{"compound": "FrCsMnF₅", "space_group": "Pmmm", "method": "r2SCAN meta-GGA", "cell volume per atom [Å^3/atom]": 22.2}
{"compound": "CdH2", "space_group": "Pbcn", "method": "vdW-DF-C09", "Debye temperature from elastic constants [K]": 285.3}
{"compound": "ordered MgHf₀.₅Zr₀.₅RhGa", "space_group": "P4̄m2", "system": "P-4m2 order with 100% unlike pairs", "method": "r2SCAN meta-GGA", "density of states within about 0.4 eV of the Fermi energy [states/eV per atom]": 0.423}
{"compound": "MoRuCoAl", "space_group": "Pmmm", "method": "HSE06 hybrid DFT", "compression modulus [GPa]": 223}
{"compound": "Ag₃PS₄", "space_group": "Pmn2₁", "system": "-3.6% uniaxial strain along [010], other dimensions held", "method": "r2SCAN meta-GGA", "calculated direct band gap [eV]": 1.776, "observed": "unstrained Ag3PS4 (Pmn21): optical gap 2.43 eV (at room temperature, by diffuse reflectance)"}
{"compound": "Cd₂Ge₃O₈", "space_group": "C2/m", "method": "MACE-MPA-0 (machine-learned potential)", "Hill shear modulus [GPa]": 49.24, "E_VRH [GPa]": 131.9, "Poisson's ratio from the Hill-averaged bulk and shear moduli": 0.340, "longitudinal acoustic velocity (polycrystalline average) [km s⁻¹]": 5.766, "v_t (polycrystal) [km s⁻¹]": 2.840, "Debye temperature from elastic constants [K]": 415.4}
{"compound": "InSe", "space_group": "Pnnm", "method": "TASK", "50th-percentile optical transition energy [eV]": 4.304}
{"compound": "V₂MoSe₈", "space_group": "Cmm2", "method": "TASK", "calculated band gap [eV]": 0.00}